{"compound": "RuNiCuAl3", "space_group": "Amm2", "method": "r2SCAN", "cell length a [Å]": 3.940, "length of lattice vector b [Å]": 3.969, "lattice constant c [Å]": 9.999, "mass density [g cm⁻³]": 6.462, "average nearest-neighbour interatomic distance [Å]": 2.455}
{"compound": "YCuSi", "space_group": "Cmcm", "method": "r2SCAN", "cell length a [Å]": 4.107, "length of lattice vector b [Å]": 7.101, "lattice constant c [Å]": 7.655, "mass density [g cm⁻³]": 5.372, "average nearest-neighbour interatomic distance [Å]": 2.593, "average distance between Y and its 12 nearest neighbours [Å]": 3.045}
{"compound": "InAlS3", "space_group": "R3m", "method": "r2SCAN+D3(BJ)", "cell length a [Å]": 3.743, "lattice constant c [Å]": 26.91, "mass density [g cm⁻³]": 3.631, "average nearest-neighbour interatomic distance [Å]": 2.347, "shortest In–X distance (X in the first shell) [Å]": 2.517, "maximum distance from In to its first-shell neighbors [Å]": 2.704}
{"compound": "Hg2Zn2Se3Te", "space_group": "Cm", "system": "biaxial ε_∥ = -1.2%, (001) plane", "method": "r2SCAN", "cell length a [Å]": 14.00, "length of lattice vector b [Å]": 4.213, "lattice constant c [Å]": 7.455, "mass density [g cm⁻³]": 6.860, "average nearest-neighbour interatomic distance [Å]": 2.518, "shortest Se–X distance (X in the first shell) [Å]": 2.425}
{"compound": "LaLuV2O8", "space_group": "I-4m2", "system": "biaxial ε_∥ = +0.5%, (001) plane", "method": "r2SCAN", "cell length a [Å]": 7.284, "lattice constant c [Å]": 6.359, "mass density [g cm⁻³]": 5.353, "average nearest-neighbour interatomic distance [Å]": 1.822, "shortest La–X distance (X in the first shell) [Å]": 2.410, "maximum distance from La to its first-shell neighbors [Å]": 2.534}
{"compound": "B27 titanium monosilicide", "method": "r2SCAN", "cell length a [Å]": 6.504, "length of lattice vector b [Å]": 3.635, "lattice constant c [Å]": 4.987, "mass density [g cm⁻³]": 4.279, "average nearest-neighbour interatomic distance [Å]": 2.476, "shortest Si–X distance (X in the first shell) [Å]": 2.390, "experimental value": "a = 6.55, b = 3.64, c = 4.99 Å (published cell of synthetic TiSi, on the paper's own axes), density = 4.21 g/cm³ (X-ray)"}
{"compound": "Cu2ZnSnS3Se", "space_group": "P1", "system": "+2% [010] uniaxial strain", "method": "r2SCAN", "cell length a [Å]": 5.439, "length of lattice vector b [Å]": 5.595, "lattice constant c [Å]": 6.691, "mass density [g cm⁻³]": 4.878, "average nearest-neighbour interatomic distance [Å]": 2.339, "shortest Sn–X distance (X in the first shell) [Å]": 2.449}
{"compound": "MgCd3SeTe3", "space_group": "R3m", "method": "HSE06", "cell length a [Å]": 4.540, "lattice constant c [Å]": 44.51, "mass density [g cm⁻³]": 5.162, "average nearest-neighbour interatomic distance [Å]": 2.760, "shortest Cd–X distance (X in the first shell) [Å]": 2.668, "maximum distance from Cd to its first-shell neighbors [Å]": 2.838}